Within AM05, BaPtSi3 in I4mm, No. 107 is found to have a calculated energy band gap of 0.00 eV. In the lab, it shows a band gap of 0 eV (BaNiSn3 type, a metal, no gap). Within DFT-LDA, InI in Cmcm, No. 63 is found to have a calculated energy band gap of 1.14 eV. The (100) surface of anatase TiO2 in I41/amd (7.6 Å film) was studied in DFT (PBE), where its calculated energy band gap equals 2.38 eV. As measured, bulk TiO2 (anatase, I41/amd) has a band gap of 3.23 eV. Within HSE06@PBE, ordered Ga0.5Al0.5As (010) in Cm, No. 8 (film 6.0 angstroms in thickness) is found to have a calculated energy band gap of 1.51 eV. Within r2SCAN meta-GGA, a (110) slab of HgSe (around 9 angstroms thick, outermost selenium swapped out for tellurium) is found to have a calculated energy band gap of 0.72 eV. bcc Co was studied in WC, where its calculated energy band gap equals 0.00 eV. Measurements on Co (P63/mmc) find a band gap of 0 eV (a metal, no gap). hexagonal Laves phase CaMg2 was studied in DFT (PBEsol), where its calculated energy band gap equals 0.00 eV. Hf4CN3 in Pm-3m was studied in DFT (PBEsol), where its calculated energy band gap equals 0.00 eV. A 2D sheet of GeSb2Se2Te2 in R3m, No. 160 (1L) was studied in DFT (PBEsol), where its calculated energy band gap equals 0.44 eV. A 2D sheet of alpha-SnO (4-layer) was studied in r2SCAN+D3(BJ), where its calculated energy band gap equals 0.41 eV. Measurements on SnO (P4/nmm) find an optical gap of 4.2 eV (nanostructure, 1 layer, electron energy-loss onset). Within HSE06 hybrid DFT, ordered AlSb0.75As0.25 in P-43m, No. 215 is found to have a calculated energy band gap of 1.43 eV. Within r2SCAN+D3(BJ), In (001) in I4/mmm, No. 139 (film 20.2 angstroms in thickness) is found to have a calculated energy band gap of 0.00 eV. Experimentally, bulk In (I4/mmm) has a band gap of 0 eV (a metal, no gap). The (11-20) surface of 2H-SiC in P63mc (7.7 Å film, hydrogen-capped) was studied in HSE06@PBE, where its calculated energy band gap equals 4.04 eV. In the lab, bulk SiC (2H, P63mc) shows a band gap of 3.3 eV. ferroelectric LiNbO3 (11-20) in R3c, No. 161 (film 5.1 angstroms in thickness) was studied in HSE06@PBE, where its calculated energy band gap equals 5.52 eV. As measured, bulk LiNbO3 (R3c) has an optical gap of 3.83 eV (optical absorption). A 2D sheet of InSe in R3m, No. 160 (2-layer) was studied in HSE06+D3(BJ), where its calculated energy band gap equals 1.81 eV. In experiments on InSe (gamma, layered, R3m), the optical gap is 1.48 eV (few layers, 5 layers, 300 K, photoluminescence). SnO2 (0001) in P3121, No. 152 (film 10.4 angstroms in thickness) was studied in r2SCAN meta-GGA, where its calculated energy band gap equals 2.19 eV. Measurements on bulk SnO2 (rutile, P42/mnm) find a band gap of 3.59 eV.